Simulation summary

PbZrP2O8 in C2/m | HSE06 | volume per atom: 14.4 Å³/atom
VSnO2 in R-3m | MACE-MPA-0 (machine-learned potential) | c44: 37.98 GPa | Hill-averaged Poisson ratio: 0.317 | polycrystalline longitudinal elastic wave velocity v_l: 5.628 km s⁻¹ | transverse sound velocity v_t of the polycrystalline aggregate: 2.916 km s⁻¹ | elastic-constant Debye temperature T_D: 402.1 K
CsRbH2Cl4 in I422, at 1.5 GPa | PBEsol | average electron effective mass: 0.42 m_e
Sc2Bi2Sb2Se9 in Cm | rev-vdW-DF2 | calculated lowest direct bandgap: 0.845 eV
HfNbS3Te in P3m1 | MS-PBEl (remark: doubtful: it includes the strain energy of another functional's geometry) | ΔH_f: -1.00 eV/atom
InGaWO6 in P-31c, -0.5% uniaxial strain along [0001] | HSE06+BSE | electron–hole binding energy of the lowest direct excitonic state: 0.641 eV | lowest bright exciton energy: 3.740 eV | n(589 nm) with excitonic effects: 2.385
Sc4RhCu3 in P4/mmm | r²SCAN | volume per atom: 16.9 Å³/atom
Au4CuIn4 in I-42m | HSE06 | ΔH_f: -0.13 eV/atom
C3Se2 in Cmce, on the lattice of C3S2 | r²SCAN+D3(BJ) (remark: doubtful) | average electron effective mass: 0.97 m_e
Ti6ZnSn in P4/mmm, -0.75% biaxial strain in the (001) plane | SOGGA | DOS near E_F (about ±0.2 eV): 1.051 states/eV per atom
BiCrCl6 in C2, on the lattice of BiCrBr6 | r²SCAN+rVV10 | average electron effective mass: 2.75 m_e
Sr3Ga3Ge2NbO14 in P321 | r²SCAN | volume per atom: 13.6 Å³/atom
MnSbS2Br in C2/m, -3% biaxial strain in the (001) plane | PBEsol | volume per atom: 21.2 Å³/atom [measured: unstrained MnSbS2Br (C2/m): volume 23.38 Å³/atom (diffraction)]
Cu4AgAl5 in P4/mmm, -2.4% uniaxial strain along [110] | HSEsol (remark: doubtful: it relaxed to a cell whose proportions differ from the given one's by over 8%) | calculated bandgap energy: 0.00 eV
CaV2O5 in Pmmn | PBEsol (remark: not the ground state) | largest atomic spin magnetic moment: 0.947 μB
Sr2LaWO6 in C2/m, +1% biaxial strain in the (001) plane | r²SCAN | maximum first-shell W–neighbour separation r_max: 1.982 Å | strain along the (001) plane normal: -1.072 %